First-principles data

When YbPO₄ (ytterbium(III) phosphate) (space group I4₁/amd) is calculated with HSE06, the calculated minimum direct band gap is 4.63 eV.

We ran r2SCAN+D3 on HoVO4 (space group I41/amd) and found that its average volume per atom is 13.0 A^3/atom. Measurements on it find a volume of 12.98 Å³/atom (diffraction).

When EuCdGeSe₄ (space group Ama2) is calculated with vdW-DF-cx, the formation energy from the elements is -0.87 eV/atom.

We ran HSEsol on CsBi₄Te₆ (caesium bismuth telluride) (space group C2/m) and found that its average volume per atom is 36.1 A^3/atom. As measured, it has a volume of 36.49 Å³/atom (293 K, diffraction).

We ran vdW-DF-cx on antifluorite K2O (space group Fm-3m) and found that its unit-cell parameter a is 6.363 angstrom. In experiments on it, a = 6.45 Å (cF12).

When NaMgF₃ (sodium magnesium trifluoride) (space group Pnma) is calculated with RPBE, the bulk modulus K is 60 GPa. In experiments on it, the bulk modulus is 75.7 GPa (orthorhombic perovskite, single crystal, 298 K, adiabatic).

When B2 ScIr (space group Pm3̄m) is calculated with vdW-DF-cx, the average volume per atom is 16.3 A^3/atom. Experiment gives it a volume of 16.48 Å³/atom (diffraction).

When Ba(N₃)₂ (barium diazide) (space group P2₁/m) is calculated with HSEsol, the unit-cell parameter a is 5.410 angstrom, the b-axis length is 4.334 angstrom, the unit cell dimension c is 9.523 angstrom and the interaxial angle β is 99.27 deg. As measured, it has a = 5.448, b = 4.399, c = 9.613 Å (single crystal, single-crystal X-ray diffraction, on the paper's own axes).

When LiSrBO₃ (space group P2₁/c) (r2SCAN-optimized structure) is calculated with HISS, the calculated Eg is 7.16 eV. Experiment gives LiSrBO3 (P21/c) an optical gap of 5.81 eV (powder, sol-gel phosphor host, Gd-doped samples studied, diffuse reflectance).

When α-potassium lutetium double tungstate is calculated with PBE+D3, the longitudinal acoustic velocity (vL) is 4.28 km/s, the transverse sound velocity is 2.05 km/s and the Debye temperature is 284 K. When it is measured, the Debye temperature is 303 K (calorimetric, T^3 term of the low-temperature heat capacity).

When TiOBr (titanium(III) oxybromide) (space group Pmmn) is calculated with PBEsol, the formation energy from the elements is -2.20 eV/atom.

We ran BLYP on TmFeO₃ (thulium orthoferrite) (space group Pnma) and found that its static dielectric constant κ is 66.7.

When Nb₂AlC MAX phase (space group P6₃/mmc) is calculated with rev-vdW-DF2, the orientation-averaged shear modulus G is 117 GPa, the Young's modulus of a randomly oriented polycrystal is 288 GPa, the aggregate Poisson's ratio is 0.232, the elastic stiffness c11 is 319 GPa, the elastic stiffness c12 is 95.6 GPa and the elastic stiffness c13 is 122 GPa. Experimentally, it has a shear modulus of 117 GPa (polycrystal, ultrasonic speeds of sound), a Young's modulus of 286 GPa (polycrystal, ultrasonic speeds of sound) and a Poisson's ratio of 0.21.

When Tl2Ba2CaCu2O8 (space group I4/mmm) is calculated with HSEsol, the calculated minimum direct band gap is 1.75 eV.

We ran HSE06 on siderite (iron(II) carbonate) (r2SCAN-optimized structure) (remark: on the structure from r²SCAN) and found that its ion-clamped dielectric constant is 3.22.

When ScAu2 (space group I4/mmm) is calculated with r2SCAN0, the unit-cell parameter a is 3.515 angstrom and the unit cell dimension c is 8.797 angstrom. In the lab, it shows a = 3.508, c = 8.725 Å (MoSi2 type).

We ran HSE06+D3 on SrO₂ (strontium dioxide) (space group I4/mmm) and found that its calculated minimum direct band gap is 4.55 eV.

When Cs₂Cd₃Te₄ (space group Ibam) (at the r2SCAN+rVV10 geometry) is calculated with G0W0 and the Wannier-Mott model, for the lowest exciton, which may be dark or indirect (remark: with the binding by the Wannier–Mott model), the calculated optical band gap energy is 2.92 eV. As measured, it has a band gap of 2.45 eV (single crystal, direct, undoped).

When chalcopyrite CGSe (space group I4̄2d) is calculated with r2SCAN+rVV10, the bulk modulus K is 73 GPa. Measurements on it find a bulk modulus of 71 GPa (chalcopyrite).

We ran r2SCAN on fluorapatite (pentacalcium fluoride triphosphate) and found that its average volume per atom is 12.4 A^3/atom. When Ca5(PO4)3F (P63/m) is measured, the volume is 12.52 Å³/atom (diffraction).

When La₃Ni (space group Pnma) is calculated with r2SCAN, the net magnetization is 0.09 μB per atom.

We ran r2SCAN on beta-NaFeO2-type lithium gallium diselenide and found that its average volume per atom is 23.5 A^3/atom. Experimentally, it has a volume of 22.98 Å³/atom (diffraction).

We ran r2SCAN0 on Hf₃Ge₂ (space group P4/mbm) and found that its formation energy from the elements is -0.82 eV/atom.

We ran SCAN on defect chalcopyrite HgGa2Se4 (space group I-4) and found that its unit-cell parameter a is 5.777 angstrom and its unit cell dimension c is 10.848 angstrom. Experiment gives it a = 5.715, c = 10.78 Å (defect chalcopyrite, 298 K).

When jalpaite (Ag₃CuS₂) (r2SCAN-optimized structure) is calculated with DD-RSH-CAM with spin-orbit coupling, the calculated Eg is 1.04 eV. As measured, it has an optical gap of 1.05 eV (at room temperature, by diffuse reflectance, on a powder).

We ran PBE on TlInP₂Se₆ (space group P1̄) (remark: it relaxed far from the starting structure) and found that its unit-cell parameter a is 6.601 angstrom, its b-axis length is 8.338 angstrom, its unit cell dimension c is 12.328 angstrom, its angle between the b and c axes is 103.55 deg, its interaxial angle β is 94.26 deg and its lattice angle γ is 107.60 deg.

When ε-Cu₃Sn (space group Cmcm) is calculated with RPBE, the average volume per atom is 15.1 A^3/atom. Measurements on it find a volume of 14.27 Å³/atom (293 K, diffraction).

When Sm₂Mn₃Sb₄S₁₂ (space group C2/m) is calculated with r2SCAN (remark: 4f levels left out), the calculated Eg is 1.18 eV. In the lab, it shows an optical gap of 1.5 eV.

We ran PBE+D3 on CaMgSi (calcium magnesium silicide) (space group Pnma) and found that its longitudinal acoustic velocity (vL) is 6.99 km/s, its transverse sound velocity is 4.36 km/s and its Debye temperature is 510 K.

We ran revTPSS on C15 yttrium dialuminide and found that its unit-cell parameter a is 7.829 angstrom. As measured, it has a = 7.863 Å (powder XRD).

We ran revTPSS on Hf2InC MAX phase (space group P63/mmc) and found that its average volume per atom is 17.3 A^3/atom.

We ran r2SCAN+D4 on CeOs4P12 (space group Im-3) and found that its formation energy from the elements is -0.75 eV/atom.